Calculated properties

With DFT-PBEsol, we obtain for ordered AlAs$_{0.5}$Sb$_{0.5}$ (No. 156) ((0001) biaxial strain, ε = -1%) a volume of 25.5 Å³/atom.
Calculations on ordered Ta$_{0.5}$Nb$_{0.5}$C (No. 8) (ε_[001] = -1%, uniaxial) with DFT-PBEsol yield a volume of 10.9 Å³/atom.
Calculations on TaMn3Zn4 (Cmmm) (-1.5% biaxial strain in the (100) plane) with PET-OMat-S (machine-learned potential) yield a volume of 14.1 Å³/atom.
In experiments on WS2 (R3m), the volume is 17.74 Å³/atom (diffraction). Calculations on 3R-tungsten disulfide (No. 160) with DFT (LDA) yield a volume of 17.1 Å³/atom.
Calculations on Hf3 N4 O6 Zr3 (No. 8) (ε_[010] = +1%, uniaxial) with DFT-PBE yield a volume of 14.3 Å³/atom.
Calculations on ordered Si$_{0.25}$Ge$_{0.75}$C (No. 215) ((111) biaxial strain, ε = -3%) with MACE-MPA-0 (machine-learned potential) yield a volume of 11.4 Å³/atom.
With PET-OMat-S (machine-learned potential), we obtain for Co6 Fe1 Mn1 (No. 123) a volume of 11.0 Å³/atom.
Calculations on Sn4CdSTe4 (R3m) with DFT-PBE yield a volume of 30.3 Å³/atom.
Calculations on Bi4 Ge1 Te7 (No. 164) with rev-vdW-DF2 yield a volume of 33.4 Å³/atom.
In the lab, Li3P (P63/mmc) shows a volume of 14.63 Å³/atom (167 K, diffraction). With SevenNet-l3i5 (machine-learned potential), we obtain for Na3As-type lithium phosphide a volume of 14.7 Å³/atom.
As measured, AuAl2 (Fm-3m) at ambient pressure has a volume of 18.00 Å³/atom (diffraction). Calculations on purple plague (AuAl2) (Fm-3m) (at 16 GPa) with PET-OMat-S (machine-learned potential) yield a volume of 16.5 Å³/atom.
In the lab, unstrained Li2ZrF6 (P-31m) shows a volume of 11.09 Å³/atom (diffraction). With DFT-PBEsol, we obtain for Li2ZrF6 (P-31m) (+0.5% biaxial strain in the (0001) plane) a volume of 11.1 Å³/atom.
With DFT-PBEsol, we obtain for ordered Si$_{0.5}$Ge$_{0.5}$ (No. 51) a volume of 21.4 Å³/atom.
With EAM (force field), we obtain for Al5 Cu1 Mo1 W1 (No. 123) a volume of 16.1 Å³/atom.
When MgF2 (P42/mnm) is measured, the volume is 10.73 Å³/atom (diffraction). Calculations on rutile magnesium fluoride (No. 136) with LDA+U yield a volume of 10.6 Å³/atom.
With DFT-PBE, we obtain for Cd6 S1 Se5 (No. 8) a volume of 28.9 Å³/atom.